Calculations on Na$_3$LiBr$_4$ (space group Pm$\bar{3}$m, #221) with DFT-PBEsol yield a volume of 24.7 Å³ per atom. Calculations on fluorite cadmium fluoride (under biaxial strain of -0.8% in the (001) plane) with PET-OMat-S (machine-learned potential) yield a volume of 13.7 Å³ per atom. Experiment gives unstrained CdF2 (Fm-3m) a volume of 13.03 Å³/atom (diffraction). With DFT-PBEsol, we obtain for GaBP$_2$ (space group R3m, #160) (+1.5% [11$\bar{2}$0] uniaxial strain) a volume of 15.8 Å³ per atom. With MACE-MPA-0 (machine-learned potential), we obtain for Ca2N (space group R-3m) (at 1 GPa) a volume of 22.7 Å³ per atom. In experiments on Ca2N (R-3m) at ambient pressure, the volume is 24.02 Å³/atom (298 K, diffraction). With Tersoff (force field), we obtain for Ge3Si (space group P-4m2) (-1.5% biaxial strain in the (001) plane) a volume of 21.5 Å³ per atom. With SevenNet-0 (machine-learned potential), we obtain for SnZnO$_2$ (space group I$\bar{4}$2d, #122) a volume of 16.0 Å³ per atom. With PET-OMAD-S (machine-learned potential), we obtain for AgAl$_3$ (space group I4/mmm, #139) a volume of 16.4 Å³ per atom. Calculations on germanium-I with DFT-r2SCAN yield a volume of 22.9 Å³ per atom. Experimentally, it has a volume of 22.63 Å³/atom (diffraction). Calculations on alpha-tin (space group Fd$\bar{3}$m, #227) (+1% [111] uniaxial strain) with DFT-PBE yield a volume of 37.5 Å³ per atom. Experimentally, unstrained Sn (Fd-3m) has a volume of 34.19 Å³/atom (diffraction). Calculations on KSnP (space group P6$_3$mc, #186) with PET-OMAD-S+D3(BJ) (machine-learned potential) yield a volume of 27.2 Å³ per atom. With DFT (LDA), we obtain for CaZn5 (space group P6/mmm) a volume of 15.9 Å³ per atom. Calculations on NaNCO (space group R3m) (+0.5% biaxial strain in the (0001) plane) with DFT-PBEsol yield a volume of 14.3 Å³ per atom. In experiments on unstrained NaNCO (R3m), the volume is 13.93 Å³/atom (diffraction). With DFT-PBEsol, we obtain for Cs$_3$NaCl$_4$ (space group Pm$\bar{3}$m, #221) a volume of 38.0 Å³ per atom. With DFT-r2SCAN, we obtain for wurtzite zinc oxide (space group P6$_3$mc, #186) (under biaxial strain of -1% in the (0001) plane) a volume of 11.8 Å³ per atom. When unstrained ZnO (P63mc) is measured, the volume is 11.90 Å³/atom (298 K, diffraction). Calculations on PtAu (space group P4/mmm) with EAM (force field) yield a volume of 17.0 Å³ per atom. Calculations on layered LiRhO$_2$ (space group R$\bar{3}$m, #166) (under biaxial strain of -2% in the (0001) plane) with DFT-PBEsol yield a volume of 9.1 Å³ per atom. With EAM (force field), we obtain for TaW$_2$ (space group Fmmm, #69) a volume of 16.4 Å³ per atom. With DFT-PBEsol, we obtain for B2 LiHg a volume of 17.3 Å³ per atom. In the lab, it shows a volume of 17.76 Å³/atom (diffraction). Calculations on rhombohedral antimony (space group R$\bar{3}$m, #166) (2 GPa) with PET-MAD-S 1.6 (machine-learned potential) yield a volume of 30.0 Å³ per atom. In the lab, Sb (R-3m) at ambient pressure shows a volume of 30.20 Å³/atom (diffraction). With DFT-PBEsol, we obtain for CaCuS$_2$ (space group P4/mmm, #123) a volume of 19.3 Å³ per atom. Calculations on rock-salt scandium monoselenide with DFT-PBEsol yield a volume of 19.7 Å³ per atom. Experimentally, it has a volume of 20.09 Å³/atom (diffraction). With DFT (LDA), we obtain for rhombohedral barium titanate (+3% [0001] uniaxial strain) a volume of 12.7 Å³ per atom. In experiments on unstrained BaTiO3 (R3m), the volume is 12.83 Å³/atom (diffraction). Calculations on bcc tantalum with DFT-r2SCAN yield a volume of 18.0 Å³ per atom. When Ta (Im-3m) is measured, the volume is 18.01 Å³/atom (diffraction). With DFT-PBE, we obtain for CaCl2-type calcium bromide (space group Pnnm, #58) a volume of 34.1 Å³ per atom. In the lab, CaBr2 (Pnnm) shows a volume of 32.74 Å³/atom (diffraction). With DFT-r2SCAN, we obtain for In$_3$P$_2$As (space group P3m1, #156) a volume of 26.5 Å³ per atom. With DFT (LDA), we obtain for Co$_2$ZrSi$_2$ (space group I4/mmm, #139) (10 GPa) a volume of 12.4 Å³ per atom. Calculations on B2 ruthenium aluminide (space group Pm$\bar{3}$m, #221) with rev-vdW-DF2 yield a volume of 13.4 Å³ per atom. Measurements on it find a volume of 13.39 Å³/atom (diffraction). Calculations on antifluorite Na2S (space group Fm-3m) with DFT-r2SCAN yield a volume of 22.8 Å³ per atom. Experimentally, Na2S (Fm-3m) has a volume of 23.39 Å³/atom (diffraction). With PET-MAD-S 1.6 (machine-learned potential), we obtain for Zr$_2$TiN (space group P6$_3$/mmc, #194) a volume of 17.0 Å³ per atom. Calculations on ScPb3Se4 (space group Pm-3m) with DFT-PBE yield a volume of 27.9 Å³ per atom. Calculations on α-germanium telluride (space group R3m, #160) (2 GPa) with DFT-PBEsol yield a volume of 25.2 Å³ per atom. As measured, GeTe (Fm-3m) at ambient pressure has a volume of 27.27 Å³/atom (diffraction). Calculations on rock-salt SrO (space group Fm-3m) (-0.5% biaxial strain in the (111) plane) with PET-MAD-S 1.6+D3(BJ) (machine-learned potential) yield a volume of 16.9 Å³ per atom. In experiments on unstrained SrO (Fm-3m), the volume is 14.99 Å³/atom (diffraction).